Computed values

Calculations on Hg$_2$Nb$_2$O$_7$ pyrochlore (+1% biaxial strain parallel to (001), zero out-of-plane strain) with HSE06+D3(BJ)-ATM (remark: doubtful: it includes the strain energy of another functional's geometry) yield an energy relative to the unstrained structure of 7.953 meV/atom.

Calculations on Ta$_2$MoCo$_9$ (space group R3m, rhombohedral) (biaxial ε$_∥$ = -1.6%, (0001) plane) with GGA-PBE yield a DOS within ~0.4 eV of E$_F$ of 0.927 states/eV per atom.

Calculations on GeSiO$_4$ (space group Cmmm, orthorhombic) (-2.4% strain applied along the [100] axis) with GGA-PBE yield a V/N of 8.7 Å^3/atom.

Calculations on Bi$_2$FeScO$_6$ (space group R3, rhombohedral) with GGA-PBE (remark: doubtful) yield an electron effective mass of 3.76 m_0.

Calculations on AgCuMn$_2$Sb$_2$ (space group P$\bar{4}$m2, tetragonal) (+1.5% biaxial strain parallel to (001), zero out-of-plane strain) with GGA-PBEsol yield a net spin moment of 0.00 μB per atom.

Calculations on YTlO$_3$ (space group R32, rhombohedral) with r²SCAN+D3(BJ) yield a ΔE$_f$ of -2.31 eV/atom.

With SCAN, we obtain for HfSn3O8 (space group P-42m) (at 2 GPa) an electron effective mass of 0.26 m_0.

With PET-OMAD-S (machine-learned potential), we obtain for Nb$_3$Ti$_2$Si$_3$ (space group P6$_3$/mcm, hexagonal) (remark: without LO-TO splitting) a top zone-centre optical mode of 418 1/cm.

With revPBE+D3, we obtain for Ga$_2$SeS (space group P6$_3$mc, hexagonal) (+1.5% biaxial strain parallel to (0001), zero out-of-plane strain) an electron effective mass of 0.15 m_0.

Calculations on SnGeO$_2$ (space group Cm, monoclinic) with PBE0@PBE yield a computed energy band gap of 3.13 eV.

Calculations on Ba$_2$YNbO$_6$ (space group Fm$\bar{3}$m, cubic) (biaxial ε$_∥$ = +0.5%, (111) plane) with GGA-PBE yield a lowest q = 0 optical phonon frequency ν$_{opt}$ (minus sign if imaginary) of -88.46 1/cm.

Calculations on I2O5 (space group P21/c) (+1.5% biaxial strain in the (010) plane) with MACE-MPA-0 (machine-learned potential) yield a V/N of 17.2 Å^3/atom.

Calculations on cubic perovskite CaZrO$_3$ with PBE0@PBE yield a computed minimum vertical band gap of 6.354 eV.

With RPBE, we obtain for Ni$_4$FeRu$_3$ (space group R$\bar{3}$m, rhombohedral) (at p = 2.5 GPa) a computed energy band gap of 0.00 eV.

With PET-MAD-S 1.6 (machine-learned potential), we obtain for In$_3$GaAsSb$_3$ (space group Pmm2, orthorhombic) a B$_0$ of 47 GPa.

Calculations on wurtzite GaP (space group P63mc) (+1.6% uniaxial strain along [11-20]) with r²SCAN+D4 yield a V/N of 20.2 Å^3/atom. When unstrained GaP (F-43m) is measured, the volume is 20.24 Å³/atom (diffraction).

Calculations on CdMnSeTe (space group R$\bar{3}$m, rhombohedral) with GGA-PBE (remark: doubtful: it relaxed to a cell whose proportions differ from the given one's by over 8%) yield a DOS within ~0.2 eV of E$_F$ of 0.287 states/eV per atom, a spin polarisation near the Fermi level of 35.97 % and a maximum local spin moment of 4.813 μ_B.

With RPBE, we obtain for Fe$_3$Pb (space group Fm$\bar{3}$m, cubic) a DOS within ~0.2 eV of E$_F$ of 0.878 states/eV per atom, a Fermi-surface average of v$_F$ of 3.230 10⁵ m/s, a spin polarisation near the Fermi level of -50.37 % and a maximum local spin moment of 2.689 μ_B.

With GGA-PBE, we obtain for CuZnSn$_2$O$_6$ (space group R3, rhombohedral) (at p = 4 GPa) a dilatation ΔV/V of -2.622 %.

Calculations on KMgYN$_2$ (space group P$\bar{4}$m2, tetragonal) (at p = 4 GPa) with GGA-PBEsol yield a dilatation ΔV/V of -8.530 %.

Calculations on Au$_3$Cu$_3$Sn$_2$ (space group Amm2, orthorhombic) with DFT-LDA yield a V/N of 16.1 Å^3/atom.

Calculations on TiAl (space group P4/nmm, tetragonal) (-1.5% strain applied along the [100] axis) with vdW-DF-cx yield a V/N of 16.2 Å^3/atom.

Calculations on W$_2$Mo$_2$Se$_3$Te$_5$ (space group P3m1, trigonal) (-1% strain applied along the [0001] axis) with rev-vdW-DF2 yield an a of 3.447 Å, a length of lattice vector c of 27.14 Å, a density ρ of 8.529 g/cm³, an average distance from each atom to its closest neighbor of 2.657 Å, a shortest Mo–neighbor distance in the first coordination shell of 2.561 Å and a d$_{max}$ from Mo to its first coordination shell of 2.724 Å.

With GGA-PBE, we obtain for Ge$_2$N$_2$O (space group Cmc2$_1$, orthorhombic) (+2% strain applied along the [010] axis) a computed minimum vertical band gap of 2.816 eV.

With r²SCAN, we obtain for LiMnCrF$_6$ (space group P4$_2$nm, tetragonal) a computed gap between occupied and unoccupied bands at the sampled k-points (may overestimate the band gap, reported as 0 below 0.1 eV) of 2.13 eV.

Calculations on SrFeCO$_2$ (space group P4/mmm, tetragonal) (opposite spins on successive (001) layers) with GGA-PBE yield an a of 4.039 Å, a length of lattice vector c of 3.625 Å, a density ρ of 5.263 g/cm³ and an average distance from each atom to its closest neighbor of 2.076 Å.

With GGA-PBEsol, we obtain for B$_2$AsSb (space group R3m, rhombohedral) (+1% strain applied along the [0001] axis) an a of 3.533 Å, a length of lattice vector c of 17.53 Å, a density ρ of 5.739 g/cm³, an average distance from each atom to its closest neighbor of 2.121 Å, a shortest Sb–neighbor distance in the first coordination shell of 2.200 Å and a d$_{max}$ from Sb to its first coordination shell of 2.283 Å.

Calculations on Ni9Al2Ge (space group P4/mmm) (+2.25% biaxial strain in the (100) plane, other dimensions held) with GGA-PBEsol yield a net spin moment of 0.13 μB per atom.

With GW (G₀W₀@PBE), we obtain for AgI (space group Fm$\bar{3}$m, cubic) a computed minimum vertical band gap of 3.589 eV. In experiments on AgI (wurtzite, P63mc), the band gap is 2.8 eV (300 K).

Calculations on Sc$_2$InAl$_2$N$_5$ (space group R$\bar{3}$m, rhombohedral) with GGA-PBEsol yield a V/N of 10.3 Å^3/atom.

Calculations on a two-dimensional structure of SnBiSbTe$_4$ with GGA-PBE yield an ionization energy of 5.10 eV.

Calculations on KTaO$_3$ (space group Pm$\bar{3}$m, cubic) (+1.6% biaxial strain parallel to (001), zero out-of-plane strain) with rSCAN yield a computed energy band gap of 2.16 eV. When unstrained KTaO3 (cubic perovskite, Pm-3m) is measured, the band gap is 3.62 eV (286 K, second of two analyses of same data, Faraday effect).